Computed values

Crystal, Space group, Theory, Remark, Calculated bandgap energy [eV], experiment
USc2Rb3Se6, C2/m, HSE06, -, 0.9, -
Be2AgCsF6, C2/c, HSE06, -, 5.4, -
AgSr3SbO6, R-3c, HSE06, -, 3.5, -
BaCu5Au7, Imm2, r2SCAN, -, 0.0, -
Ca3C3Br2, Cmcm, HSE06, -, 2.0, -
Ti3Fe2Be, P4/mmm, r2SCAN, -, 0.0, -
CoFrBr3, P6_3/mmc, r2SCAN+U+rVV10, -, 2.7, -
CaBa3Ge2O8, P-3m1, HSE06, -, 6.0, -
NbGeSb, P4/nmm, r2SCAN, -, 0.0, -
ZrCdK2Se4, P2/m, HSE06, -, 1.2, -
In3PaSn2Te6, C2/m, r2SCAN+rVV10, -, 0.5, -
HfNd2Rb2S6, C2/m, HSE06, 4f levels left out, 3.0, -
Hg2Rh2Ba3, C2/m, r2SCAN, -, 0.0, -
RuSeS, Fdd2, HSE06, -, 1.4, -
PtNd2BaO5, P4/mbm, r2SCAN, 4f levels left out, 2.8, -
Li2O2, P-6m2, HSE06, -, 3.9, "Li2O2 (P63/mmc): optical gap 3.0 eV (powder, 295 K, UV/Vis diffuse reflectance)"